Calculated properties

| Formula | Symmetry | System | experimental value | Method | Remark | Result |
|---|---|---|---|---|---|---|
| Rb2TlI3 | Immm | +0.75% biaxial strain in the (001) plane | - | hybrid DFT (HSE06) | - | calculated smallest direct gap 4.218 eV; strain energy per atom 0.327 meV/atom; mean biaxial stress (tension positive) 0.139 GPa |
| Ti2NbAl3 | #187 | - | - | MACE-MPA-0 (machine-learned potential) | - | Hill shear modulus 45.74 GPa; polycrystalline Young's modulus (Hill) 122.9 GPa; single-crystal elastic constant C11 166.5 GPa; single-crystal elastic constant C12 129.0 GPa; single-crystal elastic constant C13 83.81 GPa; single-crystal elastic constant C33 256.6 GPa |
| AsPTe3 | #8 | - | - | mBEEF | doubtful: the gap is so narrow that the bands may be inverted | me* 0.20 mₑ |
| ZrWB4 | #71 | - | - | PET-OMat-S (machine-learned potential) | - | lowest zone-centre optic mode frequency (negative when imaginary) 157.3 cm^-1 |
| MgSnN2 | I-42d | - | - | DFT-LDA | - | me* 0.14 mₑ |
| delafossite YCuO2 | #166 | -1% equibiaxial strain in (11-20) | - | DD-RSH-CAM+SOC | - | calculated smallest direct gap 5.016 eV |
| BaAuH3 | #160 | - | - | DFT-LDA | - | single-crystal elastic constant C33 48.99 GPa; single-crystal elastic constant C44 13.95 GPa; Poisson's ratio (Hill) 0.268; polycrystalline longitudinal sound velocity 2.837 km/s; transverse wave speed cT in a polycrystalline solid 1.597 km/s; Debye temperature from elastic wave velocities 216.8 K |
| ZrMnCoGe | #216 | - | - | GAM | - | bulk modulus B0 180 GPa |
| CuHg2GaTe4 | #82 | - | - | DFT (PBEsol) | without LO-TO splitting | top zone-centre optical mode 202 cm^-1 |
| scandium aluminate | #11 | +3% (100) biaxial strain, out-of-plane dimension fixed | - | AM05 | - | calculated energy gap 4.66 eV |
| Pd2AgGa | P4/mmm | - | - | r2SCAN+rVV10 | doubtful: it includes the strain energy of another functional's geometry | enthalpy of formation -0.46 eV per atom |
| Zr2Ru | #164 | - | - | TPSS | - | near-Fermi-level density of states (DOS, window half-width ≈ 0.2 eV) 1.190 states/eV per atom |
| Cd2SeTe | #59 | - | - | r2SCAN+SOC | - | near-Fermi-level density of states (DOS, window half-width ≈ 0.2 eV) 0.218 states/eV per atom |
| Zn2STe | #160 | - | - | Stillinger-Weber (force field) | - | V/N 24.3 Å^3/atom |
| PbF4 | I4/mmm | +0.5% biaxial strain in the (001) plane | - | rev-vdW-DF2 | - | lowest zone-centre optic mode frequency (negative when imaginary) 108.4 cm^-1 |
| hR24-tungsten triboride | - | - | - | PET-OMat-S (machine-learned potential) | - | enthalpy of formation -0.26 eV per atom |
| AgTlTe | #62 | - | volume 27.44 Å³/atom (diffraction) | DFT (PBEsol) | - | V/N 26.8 Å^3/atom |
| TaW2Mo | C2/m | - | - | SevenNet-l3i5 (machine-learned potential) | - | enthalpy of formation -0.11 eV per atom |
| KNaAsH | P3m1 | - | - | DFT-LDA | - | calculated smallest direct gap 0.908 eV |
| MgSc2Au | #123 | - | - | HSE03+SOC | - | V/N 21.1 Å^3/atom |
| Ca3La3AsP2S3 | #8 | - | - | HISS | - | calculated energy gap 1.64 eV |
| AuGaSe2 | #166 | - | - | DFT (r2SCAN) | - | V/N 23.7 Å^3/atom |
| Mg5S4Te | #160 | - | - | HISS+SOC | - | calculated energy gap 2.18 eV |
| V8SiGe3 | P422 | on the lattice of Mo8SiGe3 | - | DFT (r2SCAN) | - | lowest zone-centre optic mode frequency (negative when imaginary) 64.02 cm^-1 |
| InAlO3 | #160 | - | - | TASK | - | me* 0.33 mₑ |
| Ta2W4Nb | #166 | - | - | DFT-LDA | doubtful: the average over energy may be far from the value at the Fermi level itself, and can even change the other way | near-Fermi-level density of states (DOS, window half-width ≈ 0.2 eV) 0.554 states/eV per atom |
| Ba3CaS4 | #123 | in the unit cell of Ba3CaSe4 | - | DFT (r2SCAN) | without LO-TO splitting | top zone-centre optical mode 262 cm^-1 |
| CsRbH2Cl4 | #97 | - | - | r2SCAN0+SOC | - | V/N 28.3 Å^3/atom |
| VMo5 | #65 | - | - | PBEsol+DMFT | - | calculated energy gap 0.00 eV |
| Be2CdZn2S5 | #160 | pressure: 16 GPa | - | DFT (r2SCAN) | without LO-TO splitting | top zone-centre optical mode 719 cm^-1 |
| Te3SeO8 | C2 | at 8 GPa | - | HSEsol | - | calculated smallest direct gap 4.412 eV |
| AlB2-type HfB2 | P6/mmm | +0.75% biaxial strain in the (10-10) plane | unstrained HfB2 (P6/mmm): volume 9.90 Å³/atom (diffraction) | DFT (PBEsol) | - | V/N 9.9 Å^3/atom |